{"formula": "KNi2In9", "sg": "P6/mmm", "case": "biaxially strained by -1% in the (11-20) plane", "xc": "GGA-PBEsol", "volume [Å³/atom]": 23, "measured": "unstrained KNi2In9 (P6/mmm): volume = 23.64 Å³/atom (293 K, diffraction)"}
{"formula": "AlS (aluminum monosulfide)", "sg": "I4/mcm", "case": "at a pressure of 2 GPa", "xc": "PET-OMat-S (machine-learned potential)", "volume [Å³/atom]": 20}
{"formula": "NaBiTi2O6 (sodium bismuth titanate)", "sg": "R3", "case": "at a pressure of 4 GPa", "xc": "LDA", "volume [Å³/atom]": 11}
{"formula": "Ta5NbC6", "sg": "P-6", "case": "at a pressure of 6 GPa", "xc": "GGA-PBE", "volume [Å³/atom]": 12}
{"formula": "W2Ta2SSe7", "sg": "P3m1", "xc": "LDA", "volume [Å³/atom]": 20}
{"formula": "4H-tin disulfide", "sg": "P63mc", "case": "biaxially strained by -1.6% in the (0001) plane", "xc": "PBE+D3(BJ)", "volume [Å³/atom]": 22}
{"formula": "cubic potassium hexachlorotellurate", "case": "at a pressure of 4 GPa", "xc": "GGA-PBE", "volume [Å³/atom]": 26, "measured": "K2TeCl6 (Fm-3m) at ambient pressure: volume = 28.96 Å³/atom (diffraction)"}
{"formula": "tetragonal lead titanate", "case": "biaxially strained by +1.6% in the (001) plane", "xc": "GGA-PBEsol", "volume [Å³/atom]": 13, "measured": "unstrained PbTiO3 (P4mm): volume = 12.63 Å³/atom (diffraction)"}
{"formula": "ScNbO4", "sg": "Cmmm", "case": "-0.75% uniaxial strain along [100]", "xc": "MACE-MPA-0 (machine-learned potential)", "volume [Å³/atom]": 12}
{"formula": "ZrTiGe2", "sg": "Amm2", "case": "-1.5% uniaxial strain along [100]", "xc": "GGA-PBE", "volume [Å³/atom]": 18}
{"formula": "Sc2InB2N5", "sg": "Immm", "case": "at a pressure of 6 GPa", "xc": "GGA-PBEsol", "volume [Å³/atom]": 10}
{"formula": "TaPtAs2Cl2", "sg": "Pm", "xc": "PBE+D3(BJ)", "volume [Å³/atom]": 21}